Simulation summary

[PBEsol] tetragonal Hg1 Lu2 O4 in I4/mmm: density of states within about 0.2 eV of the Fermi energy = 0.082 states/eV per atom
[r2SCAN+D3(BJ)] zinc-blende GaAs in F-43m, at 4 GPa: calculated Eg = 1.5 eV; vs measured: GaAs (F-43m) at ambient pressure: band gap 1.42 eV (300 K, bulk)
[GFN1-xTB (tight binding)] TiO2 in P6422, -1% biaxial strain in the (0001) plane: calculated Eg = 3.1 eV; vs measured: unstrained TiO2 (phase not stated): band gap 3.1 eV (approximate)
[PBEsol] cubic Cu2 Zn1 Zr3 in Fd-3m, 6 GPa: atomic volume = 16 A^3/atom
[MACE-MPA-0 (machine-learned potential)] tetragonal O2 Sc2 Se1 in I4/mmm: lowest Γ-point phonon frequency excluding acoustic modes (imaginary reported as negative) = 21.45 cm-1
[SevenNet-0 (machine-learned potential)] tetragonal Mo1 O12 W3 in P4/mmm, under biaxial strain of -1.2% in the (110) plane: atomic volume = 14 A^3/atom
[GFN1-xTB (tight binding)] hexagonal tungsten disulphide in P6_3/mmc, under biaxial strain of +2.4% in the (0001) plane: reciprocal of the direction-averaged inverse hole effective mass = 0.576 mₑ, E_strain = 13.95 meV per atom, half-trace of the in-plane stress tensor (compression negative) = 5.250 GPa; vs measured: WS2 (single layer, P63/mmc): hole mass 0.39 m_e (monolayer, film, 300 K, parabolic fit of ARPES bands)
[PBE+D3(BJ)] trigonal S2 Se2 V1 Zr1 in P3m1: net spin moment = 0.2 μB per atom
[PBEsol+U] orthorhombic O2 Se1 Sr1 Ti1 in Pmm2: conduction-band effective mass = 0.54 mₑ
[PBE] TlAlZr2O6 in Amm2 (remark: doubtful: it includes the strain energy of another functional's geometry): enthalpy of formation = -2.6 eV/atom
[HSE06@PBE] TlGaTe2, sheet, -0.75% uniaxial strain in its plane, at right angles to a shortest lattice vector: calculated Eg = 1.2 eV
[PBE+U] orthorhombic Bi1 Co4 O7 Sr1 in Cmc2_1: maximum local spin moment = 2.630 μ_B
[GFN1-xTB (tight binding)] orthorhombic Mo1 Se8 W3 in Pmm2: calculated Eg = 1.2 eV
[PBE] tetragonal Ba1 O6 Sr1 Zr2 in P4/mmm, under biaxial strain of -0.75% in the (001) plane: unit-cell edge length a = 4.174 angstrom, cell parameter along the c axis = 8.443 angstrom, ρ_calc = 5.684 g/cm3, average distance from each atom to its closest neighbor = 2.261 angstrom, shortest Sr–X distance (X in the first shell) = 2.926 angstrom, longest Sr–neighbour distance in the first coordination sphere = 2.951 angstrom
[r2SCAN+rVV10] rhombohedral B4 Ga1 N5 in R3m: conduction-band effective mass = 0.49 mₑ
[PBEsol] Nb1 S4 Sn1, 2D form (remark: doubtful): electron work function = 5.6 eV
[RPBE] S3 Se1 Sn4, 2D form, +2.25% in-plane biaxial strain: calculated Eg = 1.1 eV
[PET-OMAD-S (machine-learned potential)] Al3InN4 in I4/mmm: C44 = 205.3 GPa, Poisson's ratio (Hill) = 0.226, isotropic aggregate VP = 8.922 km/s, S-wave velocity of the polycrystalline material = 5.311 km/s, elastic Debye temperature θD = 825.6 K
[PBE] 6H-carborundum in P6_3mc, sheared by +1.8% between the [11-20] and [0001] axes: calculated Eg = 2.0 eV; vs measured: unstrained SiC (6H, P63mc): band gap 3.03 eV (0 K, indirect)
[PET-MAD-S 1.6 (machine-learned potential)] orthorhombic Nb1 W6 in Fmmm, -3% strain applied along the [100] axis: atomic volume = 16 A^3/atom
[PBEsol] Sr2NBr in R-3m: atomic volume = 24 A^3/atom; vs measured: volume 24.37 Å³/atom (diffraction)
[PBE] AuAg3 in Pmmn, -2.4% uniaxial strain along [010]: calculated Eg = 0.0 eV
[MACE-MPA-0 (machine-learned potential)] monoclinic hafnium germanate in P2/c: lowest Γ-point phonon frequency excluding acoustic modes (imaginary reported as negative) = 93.72 cm-1
[PBEsol] tetragonal Nb2 Ru7 Ta5 in P4/mmm, under biaxial strain of +3% in the (001) plane: εzz (z normal to the (001) plane) = -3.750 %